Simulation summary

With r2SCAN meta-GGA, we obtain for Ta3VO10 [Pm] (+1.5% biaxial strain in the (100) plane, other dimensions held) an E_strained − E_unstrained of 9.285 meV atom⁻¹ and a half-trace of the in-plane stress tensor (compression negative) of 7.137 GPa. Calculations on orthorhombic Ta2Nb3C2N3 [Amm2, no. 38] ((001) biaxial strain, ε = +2%) with r2SCAN meta-GGA yield a longest N bond length in the first coordination shell of 2.299 Å and a strain perpendicular to the (001) plane of -1.129 %. With PBE+D3(BJ), we obtain for hexagonal W3VS8 [P-6m2, no. 187] a V/N of 17.2 A^3/atom. Calculations on rhombohedral CaZn5O6 [R3, no. 146] with DFT (PBEsol) (remark: doubtful) yield a static dielectric constant of 10.0. With DFT (PBE), we obtain for Sc5AlN6 [C2/m] (+0.5% uniaxial strain along [100]) (remark: doubtful: the gap is so narrow that the bands may be inverted) a direction-averaged hole mass mh (harmonic mean) of 0.333 mₑ. With MACE-MPA-0+D3(BJ) (machine-learned potential), we obtain for trigonal Cu2InAlO4 [P-3m1, no. 164] (+2.4% [1-100] uniaxial strain) (remark: without LO-TO splitting) a maximum zone-center phonon frequency (no LO-TO splitting) of 730 cm-1. Calculations on rhombohedral silver cobaltite [R-3m, no. 166] (under +4.5% shear between [0001] and [11-20]) with PET-OMat-S+D3(BJ) (machine-learned potential) yield a lowest ω_opt(Γ) (< 0 if imaginary) of 98.27 cm-1. With DFT-LDA, we obtain for monoclinic ditantalum pentoxide [C2/m, no. 12] a minimum distance from Ta to its nearest neighbors of 1.891 Å and a longest Ta bond length in the first coordination shell of 2.152 Å. With PBE+U, we obtain for monoclinic SbNiO2F2 [C2/c, no. 15] an enthalpy of formation of -1.93 eV per atom. With vdW-DF, we obtain for tetragonal CaTiB4C4 [P4/m, no. 83] ((001) biaxial strain, ε = -2%) a density of electronic states g(E) within roughly 0.2 eV on either side of the Fermi level of 0.139 states/eV per atom. Calculations on wurtzite aluminium antimonide [P63mc, no. 186] with DFT (PBE) yield a ΔE relative to the ZB phase of 6.81 meV atom⁻¹. With DFT (PBEsol), we obtain for rhombohedral CdZnSeTe [R3m, no. 160] (+0.5% [1-100] uniaxial strain) a V/N of 28.1 A^3/atom. Calculations on rhombohedral CdInAlO4 [R3m, no. 160] ((11-20) biaxial strain, ε = -1.6%) with revPBE+D3 yield a calculated band gap Eg of 1.22 eV. Calculations on B1 sodium fluoride with DFT-LDA yield an enthalpy of formation of -2.99 eV per atom. As measured, NaF (Fm-3m) has a formation enthalpy of -575.8 kJ/mol (298 K). Calculations on hexagonal ordered Si1.5Ge1.5N4 [P-6, no. 174] with r2SCAN meta-GGA yield a crystal density of 4.338 g/cc, an average distance from each atom to its closest neighbor of 1.761 Å, a cell length a of 7.824 Å, a cell length c of 2.991 Å and an average Si-site bond length (4 nearest neighbors) of 1.742 Å. With DFT (PBEsol), we obtain for Sr3HfPb2O9 [Cmmm] an enthalpy of formation of -2.30 eV per atom. Calculations on tetragonal MnFePtNi [P4mm, no. 99] ((100) biaxial strain, ε = +3%) with MACE-MPA-0 (machine-learned potential) yield an E_strained − E_unstrained of 24.28 meV atom⁻¹ and a half-trace of the in-plane stress tensor (compression negative) of 9.343 GPa. Calculations on hexagonal AlBN2 [P-6m2, no. 187] with r2SCAN+rVV10 yield a V/N of 11.1 A^3/atom. Calculations on monoclinic InGa5N6 [Cm, no. 8] (+2% [100] uniaxial strain) with DFT (PBEsol) yield a calculated band gap Eg of 1.13 eV. With PET-OMat-S (machine-learned potential), we obtain for trigonal HgZn2STe2 [P3m1, no. 156] a lowest ω_opt(Γ) (< 0 if imaginary) of 23.04 cm-1. With HSE06@PBE, we obtain for trigonal ordered Mg0.5Zn0.5O [P3m1, no. 156] (-2.25% biaxial strain in (0001), no Poisson relaxation) a calculated band gap Eg of 3.72 eV. In experiments on Mg0.5Zn0.5O (alloy, P63mc), the band gap is 4.5 eV (film). With PET-MAD-S 1.6 (machine-learned potential), we obtain for MnP-type NiSi [Pnma] (at 10 GPa) a V/N of 11.3 A^3/atom. Measurements on NiSi (Pnma) at ambient pressure find a volume of 12.09 Å³/atom (diffraction). With DFT (PBEsol), we obtain for orthorhombic MgHf2Nb [Pmm2, no. 25] a density of electronic states g(E) within roughly 0.2 eV on either side of the Fermi level of 1.034 states/eV per atom and an average Fermi velocity of 2.151 10⁵ m/s. With DFT (PBE), we obtain for tetragonal K4OI2 [I4/mmm, no. 139] ((100) biaxial strain, ε = +1%) (remark: doubtful: the differences between the cells may be largely numerical noise or rounding) an average electron effective mass of 0.35 mₑ.